First-principles data

B4N2AsP [Pm] / DFT-r2SCAN (remark: doubtful: the cell and its end members may not have kept one structure) / energy relative to the composition-weighted average of B2NP and B2NAs in their Pmn21 forms: 7.060 meV atom⁻¹
Al4SeS3H4 [P1] / rVV10 (remark: doubtful) / me*: 0.80 m0
SrNb2Cu2 [I4/mmm], on the lattice of SrNb2Ir2 / vdW-DF3-opt2 / near-Fermi-level density of states (DOS, window half-width ≈ 0.2 eV): 1.637 states/eV per atom
PdAuSn [F-43m] / DFT-PBEsol (remark: doubtful: the cell is unstable against strain in DFT) / C11: 104.2 GPa / C12: 122.9 GPa / C44: -16.83 GPa
Ba2SeH2 [I4/mmm], (100) biaxial strain, ε = -0.5% / DFT-HSE06 / calculated energy band gap: 2.94 eV
Fe3GaSn2 [P6/mmm] / DFT-PBEsol / formation enthalpy: -0.11 eV atom⁻¹
PdAu [P-3m1] / PET-OMAD-S (machine-learned potential) / formation enthalpy: -0.01 eV atom⁻¹
IrGe [P2_13] / DFT-HSE06 / atomic volume: 14.3 Å3/atom; vs experimental value: IrGe (Pnma): volume 15.37 Å³/atom (diffraction)
aluminum orthophosphate (AlPO4) [P2_1], (001) biaxial strain, ε = +2.4% / SOGGA / calculated smallest valence-to-conduction band gap at the same k-point: 5.524 eV
B2NAs [P-4m2], -0.8% axial strain in the [001] direction / DFT-HSE06 / average lateral strain: 0.173 %
Fr2MoOCl5 [I4mm] / HISS / net magnetization: 0.11 μ_B/atom
A15 V3Ge [Pm-3n], -0.5% uniaxial strain along [001] / DFT-HSE06 / atomic volume: 13.1 Å3/atom; vs experimental value: unstrained V3Ge (Pm-3n): volume 13.69 Å³/atom (diffraction)